Simulation summary

[r2SCAN+rVV10] orthorhombic Y₂InSn₃ (#38): volume = 26 Å3/atom
[r2SCAN+rVV10] MgZn4Se5 (P3m1): volume = 23 Å3/atom
[r²SCAN] Y3ZnN (Pnma): volume = 21 Å3/atom
[r²SCAN] Tb3Au3Ga8 (Immm): volume = 19 Å3/atom
[r²SCAN] monoclinic Mg₂NiO₃ (#12): volume = 9 Å3/atom
[r²SCAN] cubic Sm₃AgN (#221): volume = 24 Å3/atom
[PBEsol] PdSc7Hf16N16 (Fmmm): volume = 14 Å3/atom
[PBEsol] tetragonal YSc₂Mg₂ (#139): volume = 25 Å3/atom
[r2SCAN+rVV10] tetragonal La₅PTe₄ (#139): volume = 32 Å3/atom
[r²SCAN] tetragonal MnPd₅Ge (#123): volume = 16 Å3/atom
[r2SCAN+U] MnVO₃-I: volume = 11 Å3/atom
[r2SCAN+rVV10] cubic CoAl₂O₄ (#227): volume = 9 Å3/atom
[PBEsol] NaCl-type UN: volume = 14 Å3/atom [measured: volume 14.62 Å³/atom (diffraction)]
[r²SCAN] orthorhombic Ca₂In (#62): volume = 32 Å3/atom [measured: volume 32.53 Å³/atom (diffraction)]
[r2SCAN+rVV10] tetragonal CaLaAlO₄ (#107): volume = 12 Å3/atom
[r2SCAN+rVV10] tetragonal CuAu₂AsSe₄ (#82): volume = 24 Å3/atom
[HSE06] wurtzite CdSe (#186): volume = 29 Å3/atom [measured: volume 28.05 Å³/atom (diffraction)]
[r2SCANh] monoclinic CuHg₁₂Cd₁₁O₂₄ (#12): volume = 15 Å3/atom
[r²SCAN] Mn6Co5Ga (Cm): volume = 12 Å3/atom
[r²SCAN] orthorhombic Y₃Ru (#62): volume = 27 Å3/atom
[r²SCAN] orthorhombic Cu₃AsTe₄ (#31): volume = 26 Å3/atom
[r2SCAN+rVV10] CaRhCu (Pnma): volume = 18 Å3/atom
[HSE06] cubic Ni₂TiO₄ (#227): volume = 10 Å3/atom
[r2SCAN+rVV10] Ag16Sn7TcTe8S16 (Fmm2): volume = 26 Å3/atom